DFT results

Rh1 Ta1 (space group #123), on the lattice of VRh / HSE06 / lowest zone-centre optic mode frequency (negative when imaginary) 199.2 cm^-1
chalcopyrite-type ZnSiP$_2$ / r²SCAN / unit-cell edge length a 5.373 Å / c-axis lattice parameter 10.46 Å / ρ 3.420 g/cm³ / average nearest-neighbour interatomic distance 2.280 Å / shortest Zn–neighbor distance in the first coordination shell 2.361 Å / first-shell Zn bond distance (max.) 2.361 Å [expt.: a = 5.4, c = 10.441 Å (chalcopyrite, 298 K), density = 3.35 g/cm³ (chalcopyrite, pycnometric)]
Ca3 Ge1 O8 Si1 Sr1 (space group #5) / MACE-MPA-0 (machine-learned potential) / G$_{VRH}$ 41.18 GPa / VRH-averaged elastic modulus E 107.0 GPa / highest Gamma-point phonon wavenumber of the calculated cell 857.7 cm^-1 / energy of mixing ΔE$_{mix}$ (reference states: Sr$_4$SiGeO$_8$ and Ca$_4$SiGeO$_8$, both in space group F222) 3.351 meV/atom / ν$_{VRH}$ 0.300 / polycrystalline P-wave velocity 6.363 km/s
Hg1 Pb5 S6 (space group #164) / PBEsol / lowest zone-centre optic mode frequency (negative when imaginary) 25.63 cm^-1
Ba3SrTa2O9 (space group P-3m1), +1.2% biaxial strain in the (10-10) plane / HSE06 / computed E$_g$ 5.02 eV
Ge1 Si1 W1 (space group #153), on the lattice of TaSiGe / HSE06 (remark: without LO-TO splitting) / highest phonon wavenumber at q = 0 (without LO–TO splitting) 357 cm^-1
Fe1 Ni2 Te4 (space group #12), +3% biaxial strain in the (001) plane / HSE06 / mean density of states in a window of roughly ±0.2 eV centred on E$_F$ 0.354 states/eV per atom / strain energy per atom 15.16 meV/atom / average in-plane stress (σ$_{xx}$ + σ$_{yy}$)/2 (tensile > 0) 3.815 GPa
Ca1 Cl6 Cs1 Sb1 (space group #149) / DD-RSH-CAM / computed minimum direct energy gap 6.111 eV
Pb6 S3 Se1 Te2 (space group #12), +1.8% shear strain between [010] and [100] / DD-RSH-CAM / computed E$_g$ 0.64 eV
Al3 Ga1 N2 P2 (space group #6), +1.5% uniaxial strain along [001] / r²SCAN / volume 15.0 Å^3/atom
O3 Sr2 Zn1 (space group #62) / r²SCAN / lowest zone-centre optic mode frequency (negative when imaginary) 57.38 cm^-1
Ba1 Fe2 P2 (space group #139) / LDA / volume 16.9 Å^3/atom [expt.: volume = 18.35 Å³/atom (diffraction)]
β-Co2As2O7 (space group C2/m) / PBEsol (remark: doubtful: it relaxed to a cell whose proportions differ from the given one's by over 8%) / largest on-site spin moment 2.528 μ_B / G$_{VRH}$ 36.86 GPa / VRH-averaged elastic modulus E 101.7 GPa / ν$_{VRH}$ 0.379 / polycrystalline P-wave velocity 6.198 km/s / transverse wave speed c$_T$ in a polycrystalline solid 2.736 km/s
WAg5 (space group R32) / HSE06 / computed E$_g$ 0.00 eV
In1 La3 S6 (space group #146) / r²SCAN / formation enthalpy -2.00 eV per atom
La2NiZn (space group Fm-3m), on the lattice of Y2NiZn / BLYP / mean density of states in a window of roughly ±0.2 eV centred on E$_F$ 0.928 states/eV per atom / average Fermi velocity 3.959 10⁵ m/s / largest on-site spin moment 0.000 μ_B
D023 Pd$_3$In, +2% biaxial strain in the (100) plane / HSE06 / mean density of states in a window of roughly ±0.2 eV centred on E$_F$ 0.154 states/eV per atom / strain energy per atom 7.061 meV/atom / average in-plane stress (σ$_{xx}$ + σ$_{yy}$)/2 (tensile > 0) 3.300 GPa
Cd1 In1 Rh2 (space group #123) / AM05 / mean density of states in a window of roughly ±0.2 eV centred on E$_F$ 0.361 states/eV per atom / average Fermi velocity 5.567 10⁵ m/s
C5 Pb1 Si4 (space group #82) / r²SCAN / θ$_D$^el 796.4 K
Lu1 O2 Rb1 (space group #166) / MACE-MPA-0 (machine-learned potential) / volume 18.6 Å^3/atom [expt.: volume = 15.98 Å³/atom (diffraction)]
Au2 Hg1 Te2 (space group #59) / PBEsol / ρ 11.38 g/cm³ / average nearest-neighbour interatomic distance 2.783 Å / unit-cell edge length a 4.047 Å / b-axis length 5.694 Å / c-axis lattice parameter 10.76 Å / average Au-site bond length (6 nearest neighbors) 2.830 Å
Mn1 Zn12 (space group #204) / r²SCAN (remark: doubtful) / lowest zone-centre optic mode frequency (negative when imaginary) 51.42 cm^-1
N2 Ti1 Zn1 (space group #122) / WC / volume 11.9 Å^3/atom
ScInBiO2 (space group I4mm) / r²SCAN (remark: doubtful: the cell and its end members may not have kept one structure) / energy of mixing ΔE$_{mix}$ (reference states: Sc$_2$BiO$_2$ and In$_2$BiO$_2$, both in space group I4/mmm) 4.471 meV/atom